DFT results

crystal & symmetry & experiment & functional & volume per atom [Å³ per atom] \\
\hline
AlCl5ILi3 & R3 & - & r²SCAN+rVV10 & 25 \\
NbS & P-6m2 & volume = 15.55 Å³/atom (diffraction) & r2SCAN & 16 \\
AuLi3S2 & R-3c & AuLi3S2 (Ibam): volume = 17.04 Å³/atom (153 K, diffraction) & r²SCAN+rVV10 & 17 \\
Ge3O9RbTa & P-6c2 & volume = 15.51 Å³/atom (diffraction) & r²SCAN+rVV10 & 16 \\
Tb2RhSi3 & P6/mmm & - & r2SCAN & 19 \\
LaYIO6Cl & P2/c & - & r2SCAN & 15 \\
Li2In3 & P4/mmm & - & PBEsol & 20 \\
CdNa2Pb & F-43m & volume = 25.22 Å³/atom (diffraction) & PBE & 26 \\
CdS5Zn4 & P3m1 & - & r2SCAN & 21 \\
A15 GeMo3 & Pm-3n & - & r2SCAN & 15 \\
HgIn2S2 & P-6m2 & - & r²SCAN+rVV10 & 28 \\
Cl3La3Mg & Pm-3m & - & r²SCAN+rVV10 & 31 \\
Ag2BaZn & P4mm & - & r2SCAN & 27 \\
Li2SrTl3 & P6/mmm & - & r2SCAN & 26 \\
ZrPI & Pmmn & - & r²SCAN+D4 & 30 \\
CaI3Tl & Cmcm & - & r²SCAN+rVV10 & 39 \\